First-principles data

We ran r²SCAN on SrLu2O4 in Cmcm, #63 and found that its r2SCAN high-frequency relative permittivity is 3.93. When spinel ZnGa2O4 in Fd-3m, #227 is calculated with r²SCAN, the r2SCAN high-frequency relative permittivity is 3.83. In experiments on it, the electronic permittivity is 3.78 (single crystal, infrared ellipsometry). When Mg2SnSiN4 in I-42m, #121 is calculated with r²SCAN, the r2SCAN high-frequency relative permittivity is 4.94. When rhombohedral CdSnO3 is calculated with r²SCAN, the r2SCAN high-frequency relative permittivity is 4.33.